Computed values

formula; space group; theory; site moments (Np) [μB]; site moments (Os) [μB]; experiment
NpOs2; Fd-3m; r²SCAN; 3.43; -0.33; ordered moment = 0.4 μB (polycrystal, for Np, Mössbauer hyperfine field)